BaFe2Si (P63/mmc) by GGA-PBEsol → elastic constant C33 129.8 GPa, elastic constant C44 11.72 GPa, largest spin moment on one atom 0.909 μB, Poisson's ratio (Hill average) 0.331
C5H4O3 (P21/c), at 6 GPa by HSE06+D3 → longest distance from C to its first shell of neighbours 1.439 Å, change in volume -20.15 %
LuCu5 (P6/mmm) by PET-OMat-S (machine-learned potential) → formation energy -0.2 eV per atom; vs observed: LuCu5 (F-43m): formation enthalpy -113 kJ/mol, or -0.195 eV per atom (give or take 0.02, by direct synthesis calorimetry)
AsCl5 (arsenic(V) chloride) (C2/m), at 1 GPa by HSE06+D3 → electron effective mass 0.53 electron masses
Hf6NiGa2 (P-62m), -0.5% uniaxial strain along [0001] by DFT-LDA → density of states within about 0.2 eV of the Fermi level 1.063 states/eV per atom
NbHgI4 (C2/m) by rev-vdW-DF2 → density of states within about 0.2 eV of the Fermi level 0.509 states/eV per atom
CdZn5O6 (P3m1) by BLYP → volume 14 Å³ per atom
Mg3HgZn4Se8 (P3m1), -3% biaxial strain in the (0001) plane, other dimensions held by DSH → calculated band gap 2.0 eV
CrPt4CoP (P4/mmm) by HSE06 hybrid DFT → magnetic moment 0.8 μB per atom
W2MoSe6 (P-6m2), -1.5% biaxial strain in the (0001) plane by r²SCAN+D3(BJ) → electron effective mass 0.54 electron masses
InCoGaF6 (C2) by AM05 → largest spin moment on one atom 2.631 μB
Hf2Ti2In (Pmmm), -1% biaxial strain in the (001) plane by GGA-PBEsol → volume 19 Å³ per atom